Simulation summary

HSE06 gives ZrNbCGa [P3̄m1] a DOS near EF (about ±0.2 eV) of 0.231 states/eV per atom.

In the lab, CoFeMnSi (F-43m) shows an ordered moment of 2.22 μB (polycrystal, for Mn, 295 K, XMCD sum rules). HSE06 gives CoFeMnSi [F4̄3m] (remark: doubtful) a maximum local spin moment of 3.429 μ_B.

PET-MAD-S 1.6 (machine-learned potential) gives ZnCaSi [C2/m] a bulk modulus B of 63 GPa.

PBEsol gives AgCo₂Ru [P3m1] a mean atomic volume of 12.8 A^3/atom.

PBEsol gives GaLi₂BS₄ [I4̄] a bulk modulus B of 57 GPa.

r2SCAN predicts that AlB4N5 [I-4m2] has a lattice parameter a of 2.644 Å, a c of 19.15 Å, a ρ_calc of 3.479 g cm⁻³, a ⟨dNN⟩ of 1.613 Å, a shortest center-to-vertex distance in the Al coordination polyhedron of 1.809 Å and a longest center-to-vertex distance in the Al coordination polyhedron of 1.809 Å.

MS2 predicts that RhLaLiSb [F4̄3m] has a mean atomic volume of 19.6 A^3/atom.

HISS predicts that Ge3SSeTe4 [P3m1] has a DOS near EF (about ±0.2 eV) of 0.524 states/eV per atom.

MACE-MPA-0 (machine-learned potential) predicts that Al₅PtCd [P4/mmm] has a formation energy from the elements of -0.26 eV per atom.

r2SCAN gives V2B3 [Cmcm] (+2% uniaxial strain along [100]) a longest center-to-vertex distance in the V coordination polyhedron of 2.371 Å and an average transverse strain of -0.340 %.

RPA@r2SCAN predicts that GaGeP [P3m1] has a formation energy from the elements of -0.32 eV per atom.

r2SCAN gives Ag₄Ca₂Ba₂As₃P [Cm] a mean bond length at the As site for 3-fold coordination of 2.628 Å and a mean bond length at the P site for 3-fold coordination of 2.563 Å.

PBEsol gives RhNiAg4 [Pmmm] (on the lattice of RhPdAg4) a net magnetic moment μ of 0.10 μB per atom.

TASK predicts that TeAsI [P3m1] has a theoretical min. direct gap of 1.433 eV.

r2SCAN-L predicts that Na4Be4AsP3 [I4mm] has a formation energy from the elements of -0.53 eV per atom.

PET-OMat-S (machine-learned potential) predicts that GaAl₂Au₃Se₆ [C2/m] has a highest phonon frequency at q = 0 for the cell used in the calculation of 325.1 cm⁻¹.